Simulation summary

Calculations on Au2SbS2 (C2/m) with a photodiode's simulation (drift-diffusion, with HSE06's gap and carriers and r2SCAN's spectrum) (remark: for evenly absorbed light, since the calculation absorbs none) yield a photodiode cut-off frequency of 2.34 GHz and a photodiode saturation current density of 338.1 A/cm².
With r2SCAN+rVV10, we obtain for Zr3N4 (Pnma) a total magnetic moment per atom of 0.00 μB per atom.
Calculations on a KTa2Se4(110) slab (Pm) with r2SCAN+rVV10 yield a surface energy per unit area of 0.36 J/m2.
With r2SCAN meta-GGA, we obtain for Sc6OsBi2 (P-62m) a r2SCAN resistivity of a square wire of width 8 nm at 300 K of 250.4 uOhm cm.
Measurements on KTeF5 (Pbcm) find a volume of 17.39 Å³/atom (diffraction). With r2SCAN+rVV10, we obtain for KTeF5 (Pbcm) a mean atomic volume of 16.4 Å3/atom.
Calculations on Y6Ni2Rh (Immm) with r2SCAN meta-GGA yield a mean atomic volume of 23.8 Å3/atom.
With r2SCAN's bands fitted to HSE06's (with spin-orbit coupling), we obtain for Na2UTeO7 (Imma) (temperature: 900, bands: hse06, carriers: electrons, doping: 19) a bandgap of the input band structure (HSE06 with SOC) of 3.39 eV.
With r2SCAN meta-GGA, we obtain for the (110) surface of Bi2MgO6 (P42/mnm) (remark: may be polar) a surface energy per unit area of 1.10 J/m2.
With r2SCAN meta-GGA, we obtain for LaO(O2) (Cmcm) (remark: the magnetic order is undecided) a total magnetic moment per atom of 0.00 μB per atom.
With r2SCAN+rVV10, we obtain for Ba2Sn2Bi (Cmmm) a total magnetic moment per atom of 0.00 μB per atom.
With r2SCAN with independent particles and HSE06's gap, where absorption reaches 1 per μm, we obtain for MgCN2 (R-3m) (remark: by direct transitions alone, 1.18 eV above the indirect gap) a threshold energy hν for an absorption coefficient of 1 per micron of 6.19 eV.
With r2SCAN meta-GGA, we obtain for a SbO2F(010) slab (Cc) a surface energy per unit area of 1.22 J/m2.
With r2SCAN meta-GGA, we obtain for a BeGeAsP(31-1) slab (Cc) a surface energy per unit area of 1.08 J/m2.
With HSE06 hybrid DFT, we obtain for Cs3Bi7Se12 (Cm) a calculated direct band gap of 1.16 eV.
In the lab, LaZnPO (P4/nmm) shows a band gap of 1.5 eV (approximate). With HSE06 hybrid DFT, we obtain for LaZnPO (P4/nmm) a calculated direct band gap of 1.44 eV and a calculated band gap including spin-orbit coupling of 1.40 eV.
With strained cells' stresses (r2SCAN+U), we obtain for Ca4Ag2O7 (P2_1/c) an input longitudinal modulus for the AMSET calculation of 154 GPa.
With r2SCAN meta-GGA, we obtain for stannite CuZn2GaSe4 (I-42m) a mean atomic volume of 22.3 Å3/atom.
With HSE06 hybrid DFT, we obtain for Ag2CdSiSeS3 (Pc) a calculated direct band gap of 2.41 eV.
With isotropic Eliashberg theory in r2SCAN, we obtain for Li2Ni7Ga3 (Fmmm) an isotropic Eliashberg T_c of 0.0 K.
Calculations on an YHf3N4(31-1) slab (C2/m) with r2SCAN meta-GGA yield a surface energy per unit area of 1.54 J/m2.
With time-dependent r2SCAN, we obtain for SiP2O7 (P63/m) a TDDFT principal electron energy-loss peak position of 26.5 eV.
Calculations on ZnMn2Te4 (Fd-3m) with r2SCAN meta-GGA yield a total magnetic moment per atom of 1.14 μB per atom.
Measurements on SnO2 (P42/mnm) find a bulk modulus of 203 GPa (polycrystal, 293 K, adiabatic). With r2SCAN+rVV10, we obtain for rutile SnO2 (P42/mnm) a K_0 of 213 GPa.
With r2SCAN meta-GGA, we obtain for BiSb3S6 (Pmn2_1) a high-frequency dielectric constant ε_∞ (r2SCAN) of 11.46.
Calculations on C14 TiCr2 (P6_3/mmc) with r2SCAN meta-GGA yield a total magnetic moment per atom of 0.00 μB per atom.
With r2SCAN+rVV10, we obtain for NaGaTeSe (I2_12_12_1) a mean atomic volume of 28.9 Å3/atom.
Calculations on Ca3Cr2O7 (Cmc21) with r2SCAN+U yield a total magnetic moment per atom of 0.00 μB per atom.
With r2SCAN meta-GGA, we obtain for Mg4CdS5 (R3m) a ΔH_f of -1.48 eV/atom.
In experiments on SrUO4 (R-3m), the formation enthalpy is -1990.3 kJ/mol (α, 298.15 K, solution calorimetry). With HSE06 hybrid DFT, we obtain for SrUO4 (R-3m) a ΔH_f of -3.35 eV/atom.
With G₀W₀@r2SCAN (with r2SCAN's spin-orbit coupling added), we obtain for wurtzite LaN a calculated lowest direct energy gap at the G0W0 level including spin–orbit interaction of 2.54 eV and a calculated energy of the minimum direct gap above E_g in G₀W₀ with SO coupling of 0.11 eV.
With r2SCAN meta-GGA, we obtain for Mn3CoSi4 (R3) a shear modulus G of 107 GPa and a tensile modulus of 269 GPa.
With r2SCAN+rVV10, we obtain for Sc2PbTe (R-3m) a crystallographic density D_x of 6.81 g cm⁻³, a signed distance to the hull of all other phases (positive above) of 22 meV/atom, an E_coh per atom of 4.46 eV/atom and a total DOS at the Fermi energy of 0.19 per eV per atom.